Calculated properties

CuAgIn2S4 (I-4) by HSE -> unit cell dimension a 5.707 angstrom, unit-cell edge length c 11.35 angstrom, D_calc 4.756 g/cc, average nearest-neighbor distance ⟨d_NN⟩ 2.413 angstrom
Al5B2P2As5 (R3m) by r²SCAN -> unit cell dimension a 3.800 angstrom, unit-cell edge length c 65.91 angstrom, D_calc 3.584 g/cc, average nearest-neighbor distance ⟨d_NN⟩ 2.279 angstrom
monoclinic GaTe (C2/m), +3% uniaxial strain along [010] by r²SCAN+D3(BJ) -> unit cell dimension a 17.30 angstrom, length of lattice vector b 4.208 angstrom, unit-cell edge length c 10.54 angstrom, D_calc 5.314 g/cc, average nearest-neighbor distance ⟨d_NN⟩ 2.541 angstrom, shortest Te–neighbor distance in the first coordination shell 2.640 angstrom [experiment: GaTe (C2/m): a = 17.404, b = 4.077, c = 10.456 Å (on the paper's own axes); unstrained GaTe (monoclinic, C2/m): density 5.44 g/cm³]
alpha-cristobalite SiO2 (P41212) by HSE -> unit cell dimension a 5.073 angstrom, unit-cell edge length c 7.093 angstrom, D_calc 2.186 g/cc, average nearest-neighbor distance ⟨d_NN⟩ 1.609 angstrom, shortest Si–neighbor distance in the first coordination shell 1.609 angstrom, maximum distance from Si to its first-shell neighbors 1.609 angstrom [experiment: a = 4.96, c = 6.94 Å (α-cristobalite), density 2.3 g/cm³ (cristobalite, tetragonal)]
WZ InP, uniaxial strain ∥ [11-20]: -1.6% by HSE -> unit cell dimension a 4.168 angstrom, unit-cell edge length c 6.852 angstrom, D_calc 4.749 g/cc, average nearest-neighbor distance ⟨d_NN⟩ 2.543 angstrom, shortest In–neighbor distance in the first coordination shell 2.543 angstrom, maximum distance from In to its first-shell neighbors 2.559 angstrom [experiment: InP (P63mc): a = 4.142, c = 6.801 Å (nanostructure, X-ray diffraction); unstrained InP (cubic, F-43m): density 4.81 g/cm³ (300 K)]
RaMgAsH (P3m1) by HSE -> unit cell dimension a 4.560 angstrom, unit-cell edge length c 5.303 angstrom, D_calc 5.673 g/cc, average nearest-neighbor distance ⟨d_NN⟩ 2.295 angstrom
CoGa2S4 (I-4) by r²SCAN -> unit cell dimension a 5.274 angstrom, unit-cell edge length c 10.40 angstrom, D_calc 3.748 g/cc, average nearest-neighbor distance ⟨d_NN⟩ 2.287 angstrom [experiment: a = 5.254, c = 10.393 Å (α)]
ordered In0.75Al0.25As (P3m1), under biaxial strain of +1.5% in the (0001) plane by HSE -> unit cell dimension a 4.297 angstrom, unit-cell edge length c 13.83 angstrom, D_calc 5.040 g/cc, average nearest-neighbor distance ⟨d_NN⟩ 2.589 angstrom, shortest As–neighbor distance in the first coordination shell 2.469 angstrom, maximum distance from As to its first-shell neighbors 2.660 angstrom